Simulation summary

Ba2FeWO6 double perovskite [#225]
functional: r²SCAN
heat of formation: -2.66 eV atom⁻¹

NbRhSb [#62]
functional: PBE
heat of formation: -0.32 eV atom⁻¹

NdCrO3 [#62]
functional: r²SCAN
heat of formation: -3.16 eV atom⁻¹

Gd2UO3N2 [#166]
functional: r²SCAN
heat of formation: -2.85 eV atom⁻¹

CuAuI2 [Ibam]
functional: r²SCAN+rVV10
heat of formation: -0.08 eV atom⁻¹

Hg3BeTe2Cl4 [Cc]
functional: r²SCAN+rVV10
heat of formation: -0.89 eV atom⁻¹

Ta2O2Cl5 [#12]
functional: r²SCAN+rVV10
heat of formation: -2.12 eV atom⁻¹

FeRhTe [#216]
functional: r²SCAN
heat of formation: -0.13 eV atom⁻¹

YO(OH) [#6]
functional: r²SCAN+rVV10
heat of formation: -2.90 eV atom⁻¹

Th5Pt2In4 [#55]
functional: r²SCAN
heat of formation: -0.75 eV atom⁻¹

TaOI2 [#12]
functional: r²SCAN+rVV10
heat of formation: -1.45 eV atom⁻¹

KAsSe2 [Cc]
functional: r²SCAN+rVV10
heat of formation: -0.71 eV atom⁻¹

MgHfN2 [#166]
functional: r²SCAN
heat of formation: -1.67 eV atom⁻¹

KCuMgSe2 [#119]
functional: r²SCAN
heat of formation: -1.10 eV atom⁻¹

Na4BaP2 [R-3m]
functional: r²SCAN+rVV10
heat of formation: -0.67 eV atom⁻¹

FeF2 [C2/m]
functional: r²SCAN+U
heat of formation: -2.46 eV atom⁻¹
experimental value: FeF2 (rutile, P42/mnm): formation enthalpy -168 kcal/mol

Na3InThO5 [#8]
functional: r²SCAN
heat of formation: -2.40 eV atom⁻¹

BaPt4Se6 [#12]
functional: r²SCAN
heat of formation: -0.78 eV atom⁻¹

La2Ni5C3 [#127]
functional: r²SCAN+rVV10
heat of formation: -0.33 eV atom⁻¹

Zr5Si3B [#193]
functional: PBE
heat of formation: -0.84 eV atom⁻¹

Ti2N [#186]
functional: r²SCAN
heat of formation: -1.39 eV atom⁻¹
experimental value: Ti2N (P42/mnm): formation enthalpy -397.4 kJ/mol (handbook value quoted as experimental)

LiBiO2 [Cc]
functional: r²SCAN+rVV10
heat of formation: -1.54 eV atom⁻¹

U2Ti [#191]
functional: r²SCAN
heat of formation: -0.10 eV atom⁻¹

alpha-GeSe [#62]
functional: rev-vdW-DF2
heat of formation: -0.24 eV atom⁻¹
experimental value: formation enthalpy -50.3 kJ/mol (298.15 K)